DFT results

At the PBE level, Mo1 N1 Ti1(100) (I-4m2) (8.5 Å film) shows a mean NN distance of 2.051 Å, a slab thickness d between the centres of the outermost atoms of 6.895 Å and a min. internuclear distance of 1.998 Å.
At the SCAN level, a neutral vacant Pt site (Va<sub>Pt</sub>) in FeSi-type PtAl (32-atom cell, Al-rich) (remark: doubtful: it includes the strain energy of another functional's geometry) shows a formation energy of -0.05 eV.
According to PBEsol, ordered Hf<sub>0.8</sub>Zr<sub>0.2</sub>C(110) (C2/m) (6.2 Å film) has an electron work function of 3.63 eV.
According to PBEsol, a 2D slab of S5 Se1 Ti1 Zr1 (remark: doubtful) has an ionization potential of 5.69 eV.
According to PBE+D3(BJ), Hf2 S3 Se3 Sn1 (Cm) has a lattice parameter a of 19.16 Å, a b-axis length of 3.692 Å, a unit-cell edge length c of 5.983 Å, a density of 6.349 g/cm^3, a mean NN distance of 2.589 Å and a cell angle beta (conventional cell) of 91.42 degrees.
According to PBE, a 2D slab of Hf1 Re2 S3 Se3 (remark: doubtful) has a CBM depth below vacuum of 4.65 eV.
At the r2SCAN+rVV10 level, a F-for-O substitution (F<sub>O</sub>) in calcite CaCO<sub>3</sub> (1 in 24) shows a total magnetization of the cell of 1 μB and a maximum spin magnetic moment on a single atom of 0.272 μB.
When In2O3 (R-3c) is measured, the volume is 12.61 Å³/atom (diffraction). At the MACE-MPA-0 (machine-learned potential) level, In2O3 (C2/m) shows a mean atomic volume of 14.6 Å³ per atom.
According to PBE, an As-for-Sb substitution (As<sub>Sb</sub>) (next to 3 Ga and 1 In) in CuPt-ordered In<sub>0.5</sub>Ga<sub>0.5</sub>Sb (1 in 14) has a mean density of states in a window of roughly ±0.4 eV centred on E<sub>F</sub> of 0.045 states/eV per atom.
According to PBE, ordered Sb<sub>2</sub>Se<sub>1.5</sub>Te<sub>1.5</sub> (C2/m) has a min. internuclear distance of 2.812 Å.
According to PBE, a neutral Ni-on-As antisite in pyrite-type NiAs2 (Pa-3) (24-atom cell) has an average displacement of first-nearest-neighbor atoms away from the defect site of -0.113 Å and a largest atomic shift in the host crystal of 0.688 Å.
At the r²SCAN level, the (100) surface of PtNiGeSi (Pmn21) (3.5 Å film) shows an electron work function of 4.94 eV.
At the LDA level, Al1 B2 N4 Sc1 (Pm) (remark: doubtful: the cell and its end members may not have kept one structure) shows an AlBN<sub>2</sub>–ScBN<sub>2</sub> mixing energy (Pmn21 endmembers as reference) of 152.6 meV/atom.
According to LDA, a 2D slab of S6 Sn1 Ta1 Ti1 (R3) (1 layer) (remark: doubtful: it includes the strain energy of another functional's geometry) has a formation energy from the elements of -0.95 eV atom⁻¹.
According to LAK, Fe substituting for Al in TiCo2Al (P4/mmm) (25% Fe) (remark: doubtful) has a mean density of states in a window of roughly ±0.4 eV centred on E<sub>F</sub> of 0.315 states/eV per atom, a spin polarization around the Fermi energy of 82.66 %, a total magnetization of the cell of 8.955 μB and a maximum spin magnetic moment on a single atom of 3.202 μB.
At the PBE level, the (010) surface of Nb2W3 (Fmmm) (6.8 Å film) shows a calculated band gap of 0.00 eV.
According to PBE, WMoGeSi3 (Amm2) has a mean density of states in a window of roughly ±0.4 eV centred on E<sub>F</sub> of 0.160 states/eV per atom.
At the PBE level, C4 Hf1 Mo1 Zr2(010) (Cm) (8.1 Å film) shows a surface energy γ of 2.82 J/m².
At the MS2 level, a neutral vacant Sb site (Va<sub>Sb</sub>) (next to 1 Ga and 3 In) in As1 Ga1 In1 Sb1 (Pm) (32-atom cell, from the pure elements) (remark: doubtful: it includes the strain energy of another functional's geometry) shows a formation energy of 1.92 eV.
According to PET-OMat-S (machine-learned potential), neutral Cd on the Mg site (Cd<sub>Mg</sub>) (site 2 of 2) in Cd1 Mg4 O6 Zn1 (P-3m1) (48-atom cell, from the pure elements) has a formation energy of 4.01 eV.
At the BLYP level, Cd1 Cl4 Na2(010) (Pbam) (11.8 Å film) shows an ionization potential of 7.14 eV.
According to PBEsol, the (11-20) surface of TaVC (P3m1) (6.0 Å film) has a surface energy γ of 3.72 J/m².
At the PBE level, As1 In1 Pt2 (Pmn2<sub>1</sub>) (remark: doubtful: it includes the strain energy of another functional's geometry) shows a formation energy from the elements of -0.31 eV atom⁻¹.
At the PBEsol level, Co1 Pd1(11-20) (P-6m2) (6.6 Å film) shows a magnetic moment of 1.10 μ_B/atom.
At the LDA level, a neutral vacant Mo site (Va<sub>Mo</sub>) in Mo1 W2 (P-3m1) (27-atom cell) shows a mean density of states in a window of roughly ±0.4 eV centred on E<sub>F</sub> of 0.549 states/eV per atom.
At the SevenNet-0 (machine-learned potential) level, Ag2 Li2 O1 S1 (Immm) shows a formation energy from the elements of -0.82 eV atom⁻¹.
According to PBE, a neutral vacant Zn site (Va<sub>Zn</sub>) (site 3 of 5) in Mg1 O6 Zn5 (P3m1) (36-atom cell) (remark: doubtful: the moment doesn't fit the electron count, so bands are partly filled on this k-mesh) has a total magnetization of the cell of 1.751 μB and a maximum spin magnetic moment on a single atom of 0.314 μB.
At the PBEsol level, Al1 Ga1 La2 O6 (C2/m) shows an average distance d<sub>avg</sub> from Ga to the 6 nearest atoms of 1.972 Å and an average distance d<sub>avg</sub> from Al to the 6 nearest atoms of 1.902 Å.
At the r²SCAN level, ordered CdS<sub>0.8</sub>Se<sub>0.2</sub>(100) (Imm2) (6.2 Å film) shows a surface energy γ of 0.47 J/m².
According to SevenNet-0 (machine-learned potential), Ag1 Au1 (P-6m2) has a mean atomic volume of 18.1 Å³ per atom.
According to rev-vdW-DF2, Ga1 Ge1 Sb1 Te4 (R3m) has a lattice parameter a of 4.176 Å, a unit-cell edge length c of 40.30 Å, a density of 6.340 g/cm^3, a mean NN distance of 2.900 Å and a mean spacing of neighbouring layers of 13.43 Å.
At the PET-MAD-S 1.6 (machine-learned potential) level, Pd1 Pt4(100) (C2/m) (12.0 Å film) shows a surface energy γ of 1.88 J/m².